* Sc3GaO (Pmmm): GGA-PBEsol volume 16.3 Å³/atom
* C26H16 (P-1): r2SCAN+D3(BJ) volume 8.9 Å³/atom; vs expt.: volume 9.36 Å³/atom (123 K, diffraction)
* Eu2H3Cl (P-3m1): SevenNet-l3i5 (machine-learned potential) volume 16.0 Å³/atom
* PtGe$_{2}$ (Pnnm, no. 58): rev-vdW-DF2 volume 18.5 Å³/atom; vs expt.: volume 17.39 Å³/atom (diffraction)